| Formula | Symmetry | Case | Functional | Remark | Result | experiment |
|---|---|---|---|---|---|---|
| InZnCe | P63/mmc, No. 194 | +2.25% equibiaxial strain in (11-20), other strain components zero | GGA-PBEsol | - | spin polarization near E_F 60.18 %; largest local magnetic moment (spin contribution) 0.759 μ_B; average in-plane normal stress (+ tensile, − compressive) 2.797 GPa | - |
| GaMnNb | P63/mmc, No. 194 | - | HISS | doubtful | spin polarization near E_F 3.55 % | - |
| Mg4MnPd5 | P4/mmm | - | HSE | not the ground state | spin polarization near E_F 1.25 %; largest local magnetic moment (spin contribution) 4.494 μ_B | - |
| CuCo7 | Imm2, No. 44 | - | GGA-PBEsol | - | spin polarization near E_F -65.43 %; largest local magnetic moment (spin contribution) 1.653 μ_B | - |
| Co6RhRu3 | P3m1, No. 156 | +1.5% uniaxial strain parallel to [1-100] | GGA-PBEsol | - | spin polarization near E_F -9.03 %; largest local magnetic moment (spin contribution) 1.683 μ_B; tension-positive uniaxial stress 5.838 GPa | - |
| C15 Pt2Pu | - | - | r²SCAN | - | spin polarization near E_F 69.98 %; largest local magnetic moment (spin contribution) 5.146 μ_B | - |
| CeAuGe | P63mc | -2.4% biaxial strain in the (11-20) plane | GGA-PBEsol | - | spin polarization near E_F 85.82 %; largest local magnetic moment (spin contribution) 0.792 μ_B; E(ε) − E(0) 12.71 meV/atom; average in-plane normal stress (+ tensile, − compressive) -3.820 GPa | unstrained CeAuGe (P63mc): ordered moment 1.1 μB (for Ce, neutron powder diffraction) |
| D019 Mn3Ge | - | - | r²SCAN | doubtful | spin polarization near E_F -30.18 % | - |
| Al5IrNiCo2Ru | Amm2, No. 38 | - | HSE | - | spin polarization near E_F 13.75 %; largest local magnetic moment (spin contribution) 1.220 μ_B | - |
| Mn3SeO8 | P2, No. 3 | - | r²SCAN | not the ground state | spin polarization near E_F 96.60 %; largest local magnetic moment (spin contribution) 2.923 μ_B | - |
| Pt7Co | Fm-3m, No. 225 | -1% (001) biaxial strain | GGA-PBEsol | - | spin polarization near E_F -33.13 %; largest local magnetic moment (spin contribution) 2.061 μ_B; magnetocrystalline anisotropy energy per unit volume (positive values favor an easy axis) 0.301 MJ/m³; orbital magnetic moment μ_L of the most magnetic species 0.024 μ_B; E(ε) − E(0) 3.224 meV/atom; average in-plane normal stress (+ tensile, − compressive) -3.584 GPa | - |
| Mn7SrO12 | Im-3, No. 204 | -2% (001) biaxial strain | GGA-PBEsol | - | spin polarization near E_F -10.19 %; largest local magnetic moment (spin contribution) 3.744 μ_B; E(ε) − E(0) 8.825 meV/atom; average in-plane normal stress (+ tensile, − compressive) -6.787 GPa | - |
| Ni5Cu5Co2 | C2/m, No. 12 | +1.5% equibiaxial strain in (001), other strain components zero | HSE | - | spin polarization near E_F -18.27 %; largest local magnetic moment (spin contribution) 2.246 μ_B | - |
| AlFe4Hf5 | P4/mmm, No. 123 | - | HSE | doubtful | spin polarization near E_F 36.13 % | - |
| Mn4AuC2As | P-6m2 | - | vdW-DF-cx | - | spin polarization near E_F -47.61 %; largest local magnetic moment (spin contribution) 2.320 μ_B | - |
| Ca3IrO6 | Fm-3m | - | GGA-PBEsol | - | spin polarization near E_F 4.12 %; largest local magnetic moment (spin contribution) 0.674 μ_B | - |
| SnCrSrCdO6 | F-43m, No. 216 | - | GAM | - | spin polarization near E_F 99.50 %; largest local magnetic moment (spin contribution) 2.216 μ_B | - |
| Cu3Ni3Ir | I4mm, No. 107 | - | GGA-PBEsol | - | spin polarization near E_F -45.85 % | - |
| VHf2TiO8 | C222, No. 21 | +2% (100) biaxial strain | r²SCAN | - | spin polarization near E_F 98.42 %; largest local magnetic moment (spin contribution) 0.880 μ_B; average in-plane normal stress (+ tensile, − compressive) 4.171 GPa | - |
| VHf2S6 | R-3, No. 148 | 2 GPa | LDA | - | spin polarization near E_F 90.52 %; largest local magnetic moment (spin contribution) 0.885 μ_B | - |
| Al5CoPt4 | P4/mmm, No. 123 | strained +4.5% in shear between [001] and [100] | LDA | doubtful: the run may have ended in a false, metastable or unconverged electronic or spin state | spin polarization near E_F -4.88 %; largest local magnetic moment (spin contribution) 0.357 μ_B | - |
| OsBa2P2 | I4/mmm, No. 139 | 4 GPa | rSCAN | - | spin polarization near E_F -37.28 %; largest local magnetic moment (spin contribution) 0.318 μ_B | - |
| Pd2NiCo | P-6m2, No. 187 | - | r²SCAN | - | spin polarization near E_F -72.48 %; arithmetic mean of the Voigt and Reuss shear moduli 65.80 GPa; Young's modulus (Voigt–Reuss–Hill average) 176.7 GPa; C11 288.4 GPa; C12 160.9 GPa; C13 117.5 GPa | - |
| AgErTe2 | P-421m, No. 113 | 4 GPa | GGA-PBEsol | - | spin polarization near E_F -79.77 %; largest local magnetic moment (spin contribution) 2.595 μ_B | - |
| CrP2Se6 | R3 | - | r²SCAN | doubtful: the average over energy may be far from the value at the Fermi level itself, and can even change the other way | spin polarization near E_F 89.93 % | - |
| Al3Ni2Ru4Ti3 | P-3m1, No. 164 | - | GGA-PBEsol | - | spin polarization near E_F 2.10 %; largest local magnetic moment (spin contribution) 0.146 μ_B | - |
| cubic Laves phase Ni2Pu | - | - | r²SCAN | - | spin polarization near E_F 70.40 %; largest local magnetic moment (spin contribution) 4.880 μ_B | - |
| TiFe6Ge4Si2 | P6/mmm | - | HSE12s | - | spin polarization near E_F 6.43 % | - |
| MgMnCoPt | P-42m | -1% biaxial strain in the (100) plane | HSE | doubtful: the cells may be in different spin or electronic states, so their differences needn't come from the stated change | spin polarization near E_F -35.08 %; E(ε) − E(0) 0.582 meV/atom; average in-plane normal stress (+ tensile, − compressive) 0.024 GPa | - |
| VSe5 | Cmcm, No. 63 | FM spin arrangement | r2SCAN-L | - | spin polarization near E_F 36.18 %; largest local magnetic moment (spin contribution) 1.166 μ_B | - |
| Ag5Eu4Sr | P4/mmm, No. 123 | - | WC | - | spin polarization near E_F 43.53 %; largest local magnetic moment (spin contribution) 6.774 μ_B | - |
| D019 GaFe3 | - | -3% equibiaxial strain in (0001), other strain components zero | r²SCAN | - | spin polarization near E_F -43.52 %; largest local magnetic moment (spin contribution) 2.433 μ_B | unstrained GaFe3 (Fm-3m): ordered moment 2.5 μB (for Fe) |